Calculated properties

Experimentally, ZnLiN (F-43m) has a band gap of 1.91 eV (at an unstated temperature). With HSE06@PBE, we obtain for half-Heusler ZnLiN a calculated band-gap energy of 1.94 eV.
Experiment gives LiTaO3 (R3c) a band gap of 4.7 eV. With PBE, we obtain for LiTaO₃ (lithium tantalum oxide) in P6₃22, No. 182 a calculated band-gap energy of 3.17 eV.
Calculations on RhPtNiAl₃ intermetallic in P4mm, No. 99 with PBE yield a calculated band-gap energy of 0.00 eV.
Calculations on SnCdSSe in R3m, No. 160 (in the unit cell of PbSnSSe) with PBEsol yield a calculated band-gap energy of 0.35 eV.